Crystal; Symmetry; System; Method; V/N [A^3/atom]; experimental value
hexagonal Cr₂SbTe; P6̄m2, No. 187; -; DFT (PBEsol); 19.9; -
half-Heusler FeSbTa; -; +3% [110] uniaxial strain; DFT (PBE); 17.8; -
ScNbZr2F6; Amm2; -; rVV10; 15.7; -
TaNbP2; Pmm2; -1% biaxial strain in the (010) plane; DFT (r2SCAN); 15.7; -
hexagonal MnSe (manganese selenide); P6₃/mmc, No. 194; under biaxial strain of +0.5% in the (101̄0) plane; MACE-MPA-0 (machine-learned potential); 20.2; unstrained MnSe (P63mc): volume 24.70 Å³/atom (diffraction)
monoclinic CsF₂N₂Re; C2/c, No. 15; +1% [100] uniaxial strain; PET-OMat-S+D3(BJ) (machine-learned potential); 19.3; -
trigonal MoN₂V; P3m1, No. 156; -; DFT (PBE); 9.4; -
Hf2Zr2N3; R3m; +0.8% biaxial strain in the (0001) plane; DFT (PBE); 13.8; -